{"compound": "vanadium(II) oxide", "space_group": "#166", "expt.": "VO (Fm-3m): volume 8.74 Å³/atom (diffraction)", "method": "rev-vdW-DF2", "volume per atom [A^3/atom]": 9}
{"compound": "Zn₃SSeTe", "space_group": "#44", "method": "revTPSS", "volume per atom [A^3/atom]": 23}
{"compound": "CuIn", "space_group": "#194", "system": "under 5 GPa pressure", "method": "r2SCAN+SOC", "volume per atom [A^3/atom]": 18}
{"compound": "ScSH", "space_group": "#187", "method": "PBEsol", "volume per atom [A^3/atom]": 12}
{"compound": "In₂B₂N₂SbAs", "space_group": "#8", "method": "vdW-DF-cx", "volume per atom [A^3/atom]": 16}
{"compound": "Au₄Si", "space_group": "#229", "method": "r²SCAN", "volume per atom [A^3/atom]": 19}
{"compound": "PbInScI₆", "space_group": "#149", "method": "PBEsol", "volume per atom [A^3/atom]": 42}
{"compound": "Mo₂VSiC₄", "space_group": "#156", "method": "r2SCAN+SOC", "volume per atom [A^3/atom]": 12}
{"compound": "Ge₅C₃", "space_group": "#115", "method": "r²SCAN", "volume per atom [A^3/atom]": 15}
{"compound": "AlGaIn₂N₄", "space_group": "#156", "method": "PBEsol", "volume per atom [A^3/atom]": 13}
{"compound": "Au₂BaO₄", "space_group": "#88", "expt.": "volume 15.14 Å³/atom (diffraction)", "method": "r²SCAN", "volume per atom [A^3/atom]": 15}
{"compound": "Sn₄SSeTe₂", "space_group": "#160", "method": "PBEsol", "volume per atom [A^3/atom]": 28}